Hf2ZrTiO8 (Pmm2), +2% biaxial strain in the (001) plane, other dimensions held / PBEsol / harmonic average of the effective mass of holes over crystal directions: 2.621 m₀ / E<sub>strained</sub> − E<sub>unstrained</sub>: 13.17 meV per atom / average in-plane normal stress (+ tensile, − compressive): 5.144 GPa
RuCu<sub>2</sub>Al (F-43m) / RPBE / formation enthalpy: -0.15 eV per atom
K<sub>2</sub>NaGaP<sub>2</sub> (Ibam), -3% uniaxial strain along [010] / PBE (remark: doubtful) / harmonic average of the effective mass of holes over crystal directions: 2.200 m₀
MgTiO3 (R3c), on the lattice of MgSiO3 / PBE (remark: without LO-TO splitting) / highest-frequency Γ mode without LO–TO splitting: 903 cm⁻¹ [measured: unstrained MgTiO3 (R-3): highest zone-centre phonon 714 cm⁻¹ (powder, 293 K, Raman spectroscopy)]